Computed values

germylsodium (R3m)
functional: hybrid DFT (HSE06)
average volume per atom: 17.2 Å^3/atom

BaSrPdAl (R3m)
functional: HSEsol
average volume per atom: 35.8 Å^3/atom

boron nitride (P6̄m2), +1.5% uniaxial strain along [0001]
functional: rVV10
average volume per atom: 9.2 Å^3/atom
measured: unstrained BN (F-43m): volume = 5.91 Å³/atom (diffraction)

SnGe₁₂Si₃ (P3m1), +3% biaxial strain in the (0001) plane
functional: PET-MAD-S 1.6 (machine-learned potential)
average volume per atom: 24.2 Å^3/atom

Heusler AlCo₂Ta
functional: MACE-MPA-0 (machine-learned potential)
average volume per atom: 12.9 Å^3/atom

ZrWSSe3 (P3m1)
functional: GFN1-xTB (tight binding)
remark: doubtful: it relaxed to a cell whose proportions differ from the given one's by over 8%
average volume per atom: 20.5 Å^3/atom

brookite titanium dioxide (Pbca)
functional: PET-MAD-S 1.6 (machine-learned potential)
average volume per atom: 10.7 Å^3/atom
measured: volume = 10.72 Å³/atom (diffraction)

Ca₂LiNaAsP (Pm), 2 + 2 superlattice
functional: DFT (PBEsol)
average volume per atom: 24.5 Å^3/atom